Q: What does r2SCAN+rVV10 give for rocksalt ThS(100)?
A: The surface energy γ is 1.17 J m-2.

Task: estimate the r2SCAN+rVV10 result for delafossite LaCuO2 (space group R-3m).
Answer: crystal density 5.43 g/cm3, decomposition energy (negative if stable) 55 meV/atom and atomization energy per atom 6.01 eV per atom

Q: What does r2SCAN+rVV10 give for TlZrTe2 (space group P3m1)?
A: The net magnetization is 0.00 μ_B/atom.

Task: estimate the DFT-r2SCAN result for tetragonal Al2ThSi2 (space group I4/mmm, No. 139).
Answer: cell volume per atom 18.5 Å³/atom

Q: What does VASP (PBEsol with hybrid band edges) give for cubic GaN with 30% cubic AlN, doped with 10^16 cm⁻³ Mg, grown at 750 °C with anion share 1?
A: The acceptor level EA is 0.222 eV.

Q: What does r2SCAN+rVV10 give for trigonal SnInF3(0001) (space group P-3, No. 147) (against: Si)?
A: The ionization potential (semilocal DFT) is 5.40 eV and the depth of the conduction band minimum below the vacuum level in semilocal DFT is 2.84 eV.

Q: What does DFT-r2SCAN give for cubic PdSbTe(210) (space group P213, No. 198)?
A: The surface energy γ is 0.60 J m-2.

Q: What does VASP (PBE) give for 0.5 µm of Si, doped to 2e15 cm⁻³ (remark: an upper limit)?
A: The log₁₀ J_tun at breakdown is -20 A/cm².

Q: What does DFT-r2SCAN give for WS2: monolayer WS2 with 1 O and 2 H added, and 2 W removed, structure 80d00f?
A: The ΔE vs. initial structure is -1.68 eV.

Task: estimate the Quantum ESPRESSO (PBE, equivalent core) result for the silicon dimer terminated by H2N– (left) and –Br (right) at a strain of +1.5%.
Answer: N 1s core-level shift -0.26 eV

Q: What does DFT-r2SCAN give for cubic Ac (space group Fm-3m, No. 225) (spin-unpolarized)?
A: The cell volume per atom is 46.2 Å³/atom.

Task: estimate the DFT-r2SCAN result for tetragonal LiKSiF6 (space group P42/mmc, No. 131).
Answer: cell volume per atom 12.4 Å³/atom

Q: What does HSE06+D3 give for AsI3 (space group R-3)?
A: The net magnetization is 0.00 μ_B/atom.

Task: estimate the r2SCAN+rVV10 result for hexagonal CeSbH(10-12) (space group P63/mmc, No. 194).
Answer: surface energy γ 1.09 J m-2

Task: estimate the r2SCAN+rVV10 result for hexagonal KC2 (space group P63/mmc, No. 194).
Answer: formation enthalpy -0.03 eV per atom

Q: What does an estimate of Eu²⁺'s light (r2SCAN+U ΔSCF and a learned potential's force constants, scaled to measurement) give for cubic KRbSiF6 (space group F-43m, No. 216)?
A: The estimated Eem(Eu²⁺, 5d → 4f) is 3.71 eV.

Q: What does DD-r2SCANH with spin-orbit coupling give for BeTe (space group F-43m)?
A: The DD-r²SCANH Eg(min. direct) − Eg(fundamental) is 1.75 eV.

Q: What does DFT-r2SCAN give for tetragonal FeDySi (space group P4/nmm, No. 129) (remark: 4f moments left out)?
A: The maximum on-site magnetic moment is 2.34 Bohr magnetons, the saturation magnetization is 0.00 T, the magnitude of the spin polarization at the Fermi level is 0.0 % and the energy gain of the FM state over the most stable alternative spin configuration is -18 meV per magnetic atom.
Experimentally, it has a saturation moment per atom of 1.73 μB (PbFCl type).

Q: What does our DFT code (PBEsol) give for SiC: 4H-SiC with 3 C added and 1 Si removed, structure 52ce0e?
A: The ΔE vs. initial structure is -2.59 eV.

Task: estimate the DFT-r2SCAN result for orthorhombic RhLaGe (space group Pnma, No. 62).
Answer: crystal density 8.52 g/cm3, decomposition energy (negative if stable) 31 meV/atom, atomization energy per atom 5.37 eV per atom and N(EF) 0.31 per eV per atom

Task: estimate the rev-vdW-DF2 result for rhombohedral Y2GeI2 (space group R-3m, No. 166).
Answer: net magnetization 0.00 μ_B/atom

Q: What does DFT-HSE06 give for Ga2SeS (space group P-3m1)?
A: The computed Eg (direct) is 2.28 eV.

Q: What does vdW-DF3-opt2 give for GeS (space group Pca21)?
A: The cell volume per atom is 20.8 Å³/atom.
Measurements on GeS (Pnma) find a volume of 20.54 Å³/atom (diffraction).

Q: What does r2SCAN+U, scaled to measurement give for orthorhombic BiCd2O6P (space group Cmc21, No. 36)?
A: The r2SCAN+U-derived photon energy of Mn(II) emission is 1.89 eV.

Q: What does DFT-PBE give for Ta2Sn2C (space group R-3m)?
A: The net magnetization is 0.00 μ_B/atom.

Q: What does DFT-r2SCAN give for trigonal Al2YSi2(0001) (space group P-3m1, No. 164)?
A: The surface energy γ is 0.88 J m-2.

Q: What does r2SCAN+rVV10 give for orthorhombic NbO2Br (space group Ama2, No. 40)?
A: The net magnetization is 0.00 μ_B/atom.

Task: estimate the DFT-r2SCAN result for B2 GaNi(110) (spin-unpolarized).
Answer: surface energy γ 1.22 J m-2

Q: What does DFT-r2SCAN give for a neutral V_O center in triclinic Ac8As8O25 (space group P1, No. 1) (O-rich growth conditions)?
A: The defect formation energy is 2.24 eV.

Q: What does PET-OMAD, by classical dynamics give for monoclinic Zn2Cu3S4 (space group Pm, No. 6) (element: Cu, temperature: 600, vacancies: 0)?
A: The Cu diffusion activation energy Ea (defect-free crystal, universal MLIP MD) is 0.33 eV.

Q: What does DFT-r2SCAN give for hexagonal GaCuLa3S7(10-10) (space group P63, No. 173)?
A: The surface energy γ is 0.46 J m-2.

Q: What does DFT-r2SCAN give for monoclinic GaIr2Ba3 (space group Cm, No. 8)?
A: The crystal density is 6.49 g/cm3 and the atomization energy per atom is 4.27 eV per atom.